Crystal & Symmetry & Case & Method & Result & measured \\
\hline
Ta3HfC4 & P4/mmm & - & PBE & volume per atom 11.5 A^3/atom & - \\
brucite H₂MgO₂ & P3̄m1, trigonal & - & PBE+D3(BJ) & B0 57 GPa & bulk modulus = 46 GPa (Brillouin scattering) \\
C₃NbTaTi & I4mm, tetragonal & - & PET-OMat-S (machine-learned potential) & volume per atom 11.0 A^3/atom & - \\
InAl2PAs2 & I-4m2 & - & PBEsol & single-crystal elastic constant C13 54.75 GPa; single-crystal elastic constant C33 99.45 GPa; single-crystal elastic constant C44 45.99 GPa; νH 0.284; calculated Vickers hardness (empirical relation) 5.398 GPa; longitudinal sound velocity vl (polycrystalline) 5.382 km s⁻¹ & - \\
Br₄K₂Pt & P4/mmm, tetragonal & -1% (001) biaxial strain & PBEsol & conduction-band effective mass 0.65 m0 & - \\
Cs₂F₆Ni & Fm3̄m, cubic & - & LDA & volume per atom 17.4 A^3/atom & - \\
alpha-Mg₃Sb₂ & - & +2% [112̄0] uniaxial strain, lateral dimensions fixed & r2SCAN & calculated electronic band gap 0.40 eV & unstrained Mg3Sb2 (hexagonal, P-3m1): band gap = 0.82 eV \\
Nb2HfCN2 & I4/mmm & - & LDA & E_form -1.35 eV per atom & - \\